Simulation summary

We ran PBEsol on cubic ScRhCuAl [F-43m, No. 216] and found that its lowest optical phonon at the zone centre (negative if imaginary) is 121.4 cm⁻¹, its electron-phonon coupling constant λ is 0.431 and its electrons' mean free path at 300 K is 5.369 nm.

When orthorhombic Ta4Nb2V [Cmmm, No. 65] is calculated with PBEsol, the longitudinal speed of sound in a polycrystal is 4.545 km/s, the transverse speed of sound in a polycrystal is 2.072 km/s and the elastic Debye temperature is 269.0 K.

When tetragonal KNaMg2As2 [P4mm, No. 99] is calculated with PBEsol, the lowest optical phonon at the zone centre (negative if imaginary) is 86.84 cm⁻¹.

We ran HSE06 on Li3CeBi2 [P-3m1] and found that its largest spin moment on one atom is 0.994 μB.

When rhombohedral VW2N3 [R32, No. 155] is calculated with PBEsol, the formation energy is -0.73 eV per atom.

When orthorhombic ScGaTe3 [Cmc2_1, No. 36] is calculated with rVV10 (remark: without LO-TO splitting), the highest zone-center phonon frequency is 230 cm⁻¹.

We ran r2SCAN+D3(BJ) on Ti2SSe3 [Pm] and found that its volume is 21.2 Å³ per atom.

We ran GW (G0W0 from r2SCAN) on Sc2InAlN4 [R3m] and found that its calculated smallest direct gap is 2.818 eV.

We ran SevenNet-l3i5 (machine-learned potential) on orthorhombic ordered PbSi0.5Ge1.5 [Imm2, No. 44] and found that its shear modulus (Hill average) is 10.93 GPa, its Young's modulus (Hill average) is 30.57 GPa, its Poisson's ratio (Hill average) is 0.399, its longitudinal speed of sound in a polycrystal is 3.209 km/s, its transverse speed of sound in a polycrystal is 1.318 km/s and its elastic Debye temperature is 144.5 K.

When trigonal Ta2CrRh9 [P-3m1, No. 164] is calculated with r2SCAN, the lowest optical phonon at the zone centre (negative if imaginary) is 96.90 cm⁻¹.

When trigonal AgCuF6 [P312, No. 149] is calculated with HSE06, the elastic Debye temperature is 416.6 K.

When Sb2S2Se [R-3m] (at 4.5 GPa) is calculated with optPBE-vdW (remark: doubtful: the gap is so narrow that the bands may be crossed or inverted), the calculated smallest direct gap is 0.143 eV. In experiments on Sb2S2Se (alloy, Pnma), the band gap is 1.42 eV (film, optical transmission).